DFT results

Fe$_{2}$MnB (Pnma), (210) surface plane by r²SCAN -> work function φ 3.71 eV
W$_{3}$SbSe$_{5}$ (Cm) by r2SCAN+rVV10 -> magnetization M 0.00 μB/atom
AlMn$_{6}$Si (P4/mmm) by r2SCAN with the RPA's correction -> RPA-corrected mean E$_{vac}$ for a set of vacancies 1.95 eV
In$_{2}$ONF (Ibca) by r2SCAN+rVV10 -> average volume per atom 13.7 Å³ per atom
TaSeBr (C2/m) by vdW-DF-cx -> crystal density 8.18 g/cc, energy above the convex hull of competing phases 14 meV atom⁻¹, density of states at the Fermi energy 0.30 per eV per atom
Mg3CdSe4 (I-42m) by r2SCAN+rVV10 -> magnetization M 0.00 μB/atom
AlHf$_{2}$N MAX phase, (20-21) surface plane by r²SCAN -> E$_{surf}$ 1.87 J/m²
Y2RhAs2 (P63/mmc) by r²SCAN -> magnetization M 0.00 μB/atom
AlPt$_{3}$Fe$_{2}$ (P-3m1) by r²SCAN -> heat of formation -0.49 eV atom⁻¹
NbSe$_{2}$Br$_{2}$ (P-1) by r2SCAN+rVV10 -> average volume per atom 26.1 Å³ per atom; vs experiment: volume 26.08 Å³/atom (diffraction)
ScBa$_{2}$Cl$_{7}$ (P2$_{1}$) by r²SCAN -> heat of formation -2.74 eV atom⁻¹
BaCuSi (P213), (201) surface by r2SCAN+rVV10 (remark: on (201), with the saddle 0.10 eV below the gas) -> activation barrier E$_{a}$ for dissociating gaseous NH$_{3}$ on the surface with the exchange-correlation functional employed 0.00 eV